Crystal  Symmetry  Functional  Volume [Å³/atom]  expt.
SrMgPdZn2  #44  DFT-r2SCAN  21.3  -
CaLa2CoSn  P4/mmm  DFT-r2SCAN  28.7  -
C14H13N5OZn  #2  r2SCAN+rVV10  9.4  -
BaSr2PbBr8  #47  r2SCAN+rVV10  34.0  -
Ba4AlSn3  Pmm2  DFT-r2SCAN  39.6  -
Co2TaAl  Fm-3m  DFT-r2SCAN  13.0  -
C7H4O6Ru  #14  r2SCAN+rVV10  12.1  -
Sr4O3F2  #12  DFT-r2SCAN  18.9  -
BaZnGe  #187  DFT-r2SCAN  27.5  BaZnGe (P63/mmc): volume = 27.68 Å³/atom (diffraction)
Ca2NiAl4Si2  #139  DFT-r2SCAN  18.6  -
La4RuRh2  #12  DFT-r2SCAN  25.7  -
Ca2SiO4  #11  DFT-r2SCAN  13.0  Ca2SiO4 (P21/c): volume = 12.24 Å³/atom (diffraction)
CrFe14Ge  #65  DFT-r2SCAN  11.9  -
LaZr2Fe9  #166  DFT-r2SCAN  15.1  -
Zr2TiNi2Pd2As4  #6  DFT-r2SCAN  16.5  -
C13H8N3O7Re  #2  r2SCAN+rVV10  11.2  -